{"formula": "Ti3Mo13", "sg": "Amm2", "xc": "GGA-PBEsol", "volume [Å³/atom]": 15.3}
{"formula": "C5H9NO6S", "sg": "P-1", "xc": "r2SCAN+D3(BJ)", "volume [Å³/atom]": 9.4, "lab value": "volume = 10.08 Å³/atom (295 K, diffraction)"}
{"formula": "K2N4TiW", "sg": "I-4, no. 82", "xc": "MACE-MPA-0 (machine-learned potential)", "volume [Å³/atom]": 18.0}
{"formula": "AgAlInSc", "sg": "Pmmm, no. 47", "case": "+1.5% uniaxial strain parallel to [010]", "xc": "MACE-MPA-0 (machine-learned potential)", "volume [Å³/atom]": 19.8}
{"formula": "Br3HSi", "sg": "P63, no. 173", "case": "pressure: 4 GPa", "xc": "vdW-DF-cx", "volume [Å³/atom]": 22.8}
{"formula": "NbW2Mo4", "sg": "C2/m", "xc": "r2SCAN meta-GGA", "volume [Å³/atom]": 16.1}
{"formula": "ordered MoSSe0.5Te0.5", "sg": "P3m1, no. 156", "xc": "r2SCAN+D3(BJ)", "volume [Å³/atom]": 20.1}
{"formula": "Ni2SiSe4", "sg": "Fd-3m", "xc": "DFT-LDA", "volume [Å³/atom]": 18.2}
{"formula": "La2MgO6Zr", "sg": "R-3, no. 148", "case": "+0.5% (0001) biaxial strain", "xc": "GGA-PBEsol", "volume [Å³/atom]": 13.1}
{"formula": "HgPd7", "sg": "Fm-3m, no. 225", "xc": "OFR2", "volume [Å³/atom]": 15.2}
{"formula": "AuLa2LiO2Se2", "sg": "P-4m2, no. 115", "xc": "HSE06 hybrid DFT", "volume [Å³/atom]": 19.3}
{"formula": "Cu2Se4SnSr", "sg": "I-42m, no. 121", "case": "pressure: 6 GPa", "xc": "HSE06 hybrid DFT", "volume [Å³/atom]": 22.3}
{"formula": "FeGa5Os4", "sg": "P4/mmm, no. 123", "xc": "PET-OMat-S (machine-learned potential)", "volume [Å³/atom]": 13.9}
{"formula": "Mo2RuTi2", "sg": "I4/mmm, no. 139", "xc": "r2SCAN meta-GGA", "volume [Å³/atom]": 15.2}
{"formula": "Al2AsB2P3", "sg": "P3m1, no. 156", "xc": "GGA-PBEsol", "volume [Å³/atom]": 16.2}
{"formula": "LuTaO4", "sg": "I41/amd", "xc": "HSE06 hybrid DFT", "volume [Å³/atom]": 14.3, "lab value": "LuTaO4 (P2/c): volume = 11.92 Å³/atom (diffraction)"}
{"formula": "FeIr2Mo", "sg": "P4/mmm, no. 123", "case": "+1.2% uniaxial strain parallel to [001]", "xc": "r2SCAN+SOC", "volume [Å³/atom]": 13.6}
{"formula": "NZn", "sg": "F-43m, no. 216", "xc": "HSE06 hybrid DFT", "volume [Å³/atom]": 11.8}
{"formula": "Cl6HgMnNa2", "sg": "R3, no. 146", "case": "nonmagnetic calculation", "xc": "r2SCAN meta-GGA", "volume [Å³/atom]": 22.5}
{"formula": "Sn3Br2I4", "sg": "P-3m1", "xc": "r2SCAN+rVV10", "volume [Å³/atom]": 38.6}
{"formula": "Pd3Te8", "sg": "R-3, no. 148", "case": "pressure: 4 GPa", "xc": "GGA-PBEsol", "volume [Å³/atom]": 23.3}
{"formula": "GaH6Li3", "sg": "C2/m, no. 12", "xc": "r2SCAN meta-GGA", "remark": "doubtful", "volume [Å³/atom]": 8.4}
{"formula": "O8SbV3Zn2", "sg": "R-3m, no. 166", "xc": "GGA-PBEsol", "remark": "not the ground state", "volume [Å³/atom]": 11.2}
{"formula": "N2TaW", "sg": "P-3m1, no. 164", "xc": "PET-MAD-S 1.6 (machine-learned potential)", "volume [Å³/atom]": 10.4}
{"formula": "Co4Mn3", "sg": "I4/mmm, no. 139", "xc": "r2SCAN meta-GGA", "volume [Å³/atom]": 11.7}
{"formula": "LaYSn2Sb2O12", "sg": "P31m", "xc": "GGA-PBEsol", "volume [Å³/atom]": 13.8}
{"formula": "Se2Sn3Te", "sg": "P2/m, no. 10", "xc": "r2SCAN meta-GGA", "volume [Å³/atom]": 29.0}
{"formula": "Ga2MgTe4", "sg": "I422, no. 97", "case": "pressure: 2 GPa", "xc": "r2SCAN meta-GGA", "volume [Å³/atom]": 28.4}
{"formula": "As2Te", "sg": "P-3m1, no. 164", "xc": "SCAN+rVV10", "volume [Å³/atom]": 24.2}
{"formula": "IrNi2Ta", "sg": "P4/mmm, no. 123", "xc": "r2SCAN+rVV10", "volume [Å³/atom]": 12.9}
{"formula": "CMoNbSn", "sg": "P-3m1, no. 164", "xc": "MS0", "volume [Å³/atom]": 15.1}
{"formula": "Cu2MgSSe3Si", "sg": "Cm, no. 8", "case": "+0.8% (001) biaxial strain", "xc": "PET-MAD-S 1.6 (machine-learned potential)", "volume [Å³/atom]": 21.2}